Calculated properties

Task: estimate the DFT-PBEsol result for a (010)-oriented K2N2F surface (C2/m) (3.8 Å thick film).
Answer: workfunction 1.4 eV

Q: What does SOGGA11 give for substitutional Te on the S site (site 1 of 2) in Cu2CdSiS3Se (Cm) (1 out of 12)?
A: The substitutional energy is 0.7 eV.

Q: What does PET-MAD-S 1.6 (machine-learned potential) give for SrMg2PtGe (I4mm)?
A: The incompressibility is 60 GPa.

Task: estimate the DFT-r2SCAN result for substitutional Se on the P site (9-fold site) in YbRh6P4 (P3) (1 out of 12) (remark: doubtful).
Answer: density of electronic states g(E) within roughly 0.4 eV on either side of the Fermi level 1.676 states/eV per atom

Task: estimate the DFT (LDA) result for substitutional Cu on the Zn site (site 5 of 6) in Zn6STe5 (Pm) (1 out of 12).
Answer: calculated largest eigenvalue gap in the neighborhood of the Fermi level 0.576 eV and calculated HOMO-LUMO energy gap ΔEHL 0.000 eV

Q: What does vdW-DF2 give for Ti3Zn2Ga (Cmmm) (remark: doubtful: it includes the strain energy of another functional's geometry)?
A: The formation enthalpy is -0.2 eV/atom.

Q: What does AM05 give for Cr on a lattice site in α-tantalum (1 out of 32) (remark: doubtful: it includes the strain energy of another functional's geometry)?
A: The substitutional energy is 0.4 eV.

Task: estimate the DFT-HSE06 result for KAs4O6Br (P6/mmm).
Answer: calculated largest eigenvalue gap in the neighborhood of the Fermi level 4.220 eV and calculated HOMO-LUMO energy gap ΔEHL 4.220 eV

Task: estimate the MEAM (force field) result for Pt7Cu5 (C2/m).
Answer: incompressibility 208 GPa

Task: estimate the DFT-HSE06 result for a (110)-oriented RbK2H2F surface (I4/mmm) (8.4 Å thick film).
Answer: ionization potential 4.3 eV

Task: estimate the DFT-PBEsol result for ScInSi2O7 (C2).
Answer: formation enthalpy -2.8 eV/atom

Task: estimate the DFT-r2SCAN result for substitutional Ni on the Si site in magnesium orthosilicate (Mg2SiO4) (P-3m1) (1 out of 6).
Answer: total spin moment ms of the cell 4 μ_B and highest spin moment of any atom 2.017 μ_B

Task: estimate the r²SCAN+D3(BJ)-ATM+SOC result for substitutional Br on the Se site (5-fold site) in SrYAgSe3 (Cmcm) (1 out of 18) (remark: doubtful: it includes the strain energy of another functional's geometry).
Answer: substitutional energy 0.8 eV

Task: estimate the DFT-r2SCAN result for ZrW2CrN2 (P4mm).
Answer: a 3.071 angstrom, c lattice constant 7.634 angstrom, ρ_calc 12.43 g/cm^3, mean nearest-neighbor separation 2.131 angstrom and mean interatomic distance between zirconium and its 5 nearest neighbouring atoms 2.225 angstrom

Q: What does DFT-r2SCAN give for B3AlNP3 (Amm2)?
A: The a is 3.194 angstrom, the b is 6.417 angstrom, the c lattice constant is 9.180 angstrom, the ρ_calc is 2.936 g/cm^3, the mean nearest-neighbor separation is 1.824 angstrom and the mean interatomic distance between phosphorus and its 3 nearest neighbouring atoms is 1.973 angstrom.

Q: What does MVS give for substitutional Ta on the Hf site in HfZrN2 (P-6m2) (12.5% Ta doping)?
A: The density of electronic states g(E) within roughly 0.4 eV on either side of the Fermi level is 0.252 states/eV per atom.

Task: estimate the HSEsol+SOC result for a neutral interstitial B atom in Ba3Zn4Ge2 (C2/m) (27 atoms/cell).
Answer: density of electronic states g(E) within roughly 0.4 eV on either side of the Fermi level 0.422 states/eV per atom

Q: What does PET-MAD-S 1.6+D3(BJ) (machine-learned potential) give for FrLuS2 (R-3m)?
A: The average volume per atom is 28 Å3/atom.

When MgSiO3 (enstatite, Pbca) is measured, the band gap is 8.8 eV (300 K, normal-incidence specular reflectance).
Task: estimate the B1WC result for bridgmanite (magnesium metasilicate).
Answer: calculated largest eigenvalue gap in the neighborhood of the Fermi level 7.765 eV and calculated HOMO-LUMO energy gap ΔEHL 7.765 eV

When Zn3WN4 (Pmn21) is measured, the band gap is 4.0 eV (powder, diffuse reflectance).
Q: What does DD-RSH-CAM give for Zn3WN4 (I-42m)?
A: The calculated largest eigenvalue gap in the neighborhood of the Fermi level is 3.824 eV and the calculated HOMO-LUMO energy gap ΔEHL is 3.824 eV.

Task: estimate the DFT-r2SCAN result for HfMn4Ga (F-43m) (remark: doubtful: the cells may be in different spin or electronic states, so their differences needn't come from the stated change).
Answer: density of electronic states g(E) within roughly 0.4 eV on either side of the Fermi level 1.081 states/eV per atom, DOS spin polarization near EF 6.04 % and highest spin moment of any atom 1.967 μ_B

Task: estimate the DFT-HSE06 result for Fr4OCl2 (I4/mmm).
Answer: calculated band gap 1.3 eV

Q: What does r²SCAN+D3(BJ) give for Sc4AgAuHgAl (C2/m) (remark: doubtful: it includes the strain energy of another functional's geometry)?
A: The formation energy referenced to the R-3m phases of Sc4Ag2HgAl and Sc4Au2HgAl is -3.187 meV per atom.

Q: What does DFT-r2SCAN give for a (100)-oriented KNaCdSnS4 surface (I-4) (7.0 Å thick film)?
A: The ionization potential is 6.3 eV.